cesium potassium antimonide (CsK₂Sb) [Fm-3m], (110) face, 12.1 Å film
functional: HSE
conduction band minimum below the vacuum level: 1.9 eV
lab value: CsK2Sb (cubic, Fm-3m): electron affinity = 1.1 eV (p-type)

La₂Pd₆Sn [P-3m1]
functional: PET-OMAD-S (machine-learned potential)
volume: 20 Å³ per atom

RuGa2Al6 [P31m]
functional: LDA
N(E) within ~0.4 eV of EF: 0.294 states/eV per atom

(010) ScPdAu₄ surface [C2/m], 17.3 Å film
functional: GGA-PBEsol
N(E) within ~0.2 eV of EF: 0.420 states/eV per atom

SrP₄ [P2₁/c], neutral vacant P site (4-fold site), 30-atom cell
functional: HSE
calculated E_LUMO − E_HOMO: 0.474 eV
net spin magnetization integrated over the cell: 1 μ_B
maximum site-projected spin moment: 0.264 μ_B

(001) TaRh₂ surface [I4₁/amd], 17.9 Å film
functional: r²SCAN
N(E) within ~0.2 eV of EF: 0.522 states/eV per atom

(11-20) BaPdGe₂ surface [R-3m], 8.6 Å film
functional: HSE
calculated band gap: 0.0 eV

VIr3 [Pm-3m], Fe substituting for Ir, 4.17% Fe
functional: r²SCAN
N(E) within ~0.4 eV of EF: 0.598 states/eV per atom

FeNiSe₄ [P2₁/c]
functional: LDA
magnetic moment: 0.0 Bohr magnetons per atom

(010) SrTlO₂Br surface [P2₁/m], 8.7 Å film
functional: GGA-PBEsol
surface formation energy: 0.4 J/m2

GeSiCSn [Pmm2]
functional: AM05
N(E) within ~0.4 eV of EF: 0.164 states/eV per atom

Ir₇NiGe₄ [C2/m]
functional: SevenNet-l3i5 (machine-learned potential)
volume: 15 Å³ per atom

CsNiC₂N₂Cl [I4/mmm]
functional: r²SCAN
lattice parameter a: 7.101 Å
lattice parameter c: 11.02 Å

Mg₇Sc [I4/mmm], neutral vacant Sc site, 72-atom cell, Mg-rich
functional: r²SCAN+rVV10
formation energy: 1.3 eV

CoNi5S8 [I-4m2]
functional: r²SCAN
lattice parameter a: 6.617 Å
lattice parameter c: 9.358 Å

Ca₃CuIn₃Si₂ [P31m], neutral interstitial O atom, 27-atom cell
functional: r²SCAN+D3(BJ)
N(E) within ~0.4 eV of EF: 0.249 states/eV per atom

Bi₃AsS₃ [P2₁/m]
functional: PET-MAD-S 1.6 (machine-learned potential)
formation enthalpy: -0.3 eV/atom

(101) Ta₅W₄Zn surface [P4/mmm], 12.7 Å film
functional: GGA-PBEsol
N(E) within ~0.2 eV of EF: 0.682 states/eV per atom

Hf₂ZrCrN₄ [Pmmm]
functional: GGA-PBEsol
polycrystalline longitudinal sound velocity: 6.685 km/s
shear sound speed (polycrystalline): 3.841 km/s
elastic Debye temperature θD: 572.8 K

Hf₂Ru₆B [Fm-3m], Cl at the B position, 1 in 4
functional: GGA-PBEsol
N(E) within ~0.4 eV of EF: 0.978 states/eV per atom

(0001) MoPd₂ surface [R-3m], 6.7 Å film
functional: rVV10
surface formation energy: 1.3 J/m2

AgBSe₂ [P1], Sb at the Se position (site 2 of 4), 1 in 16
functional: GGA-PBEsol
remark: doubtful: differences from other cells or methods may come from unequal k-meshes, smearings or other settings
maximum site-projected spin moment: 0.169 μ_B

La₂NbO₅ [I4/m], Ta at the Nb position, 1 in 4
functional: AM05
remark: doubtful: it includes the strain energy of another functional's geometry
substitutional energy: -0.3 eV

AuAg₆Zn₂, slab model of the (110) surface, about 11 Å thick (on the ordered crystal's own axes)
functional: r²SCAN
WF: 4.1 eV

Ti₄Ta₃MoC₆ [P1]
functional: GGA-PBEsol
formation enthalpy: -0.8 eV/atom

Ga₂AlAs₂P [F222]
functional: OFR2
remark: doubtful: it includes the strain energy of another functional's geometry
formation enthalpy: 0.0 eV/atom

(100) YCu₂Ga₂ surface [P4/nmm], 4.0 Å film
functional: HSE
remark: doubtful: it includes the strain energy of another functional's geometry
surface formation energy: 1.3 J/m2

uranyl metaborate (UB₂O₆) [C2/c]
functional: r²SCAN+D4
formation enthalpy: -2.9 eV/atom
lab value: formation enthalpy = -2543 kJ/mol (298.15 K, reaction calorimetry)

Ba₄PI₅ [P-1], Se at the I position (site 3 of 3), 1 in 15
functional: revPBE0
calculated E_LUMO − E_HOMO: 2.064 eV
net spin magnetization integrated over the cell: 1 μ_B

ordered HfS₀.₂₅Se₁.₇₅ [Pm], neutral vacant Se site (site 3 of 7), 24-atom cell, from the pure elements
functional: PET-OMat-S+D3(BJ) (machine-learned potential)
formation energy: 3.6 eV

TaSn₂S₃Te₂Se [Cm]
functional: r²SCAN+D3(BJ)
theoretical density: 5.913 g/cm³
mean nearest-neighbour distance: 2.610 Å
lattice parameter a: 14.27 Å
lattice constant b: 3.675 Å
lattice parameter c: 9.428 Å
interaxial angle β in the conventional cell: 105.4 °

beta-germanium nitride, Re at the Ge position, 1 in 18
functional: LDA
net spin magnetization integrated over the cell: 1 μ_B
maximum site-projected spin moment: 0.324 μ_B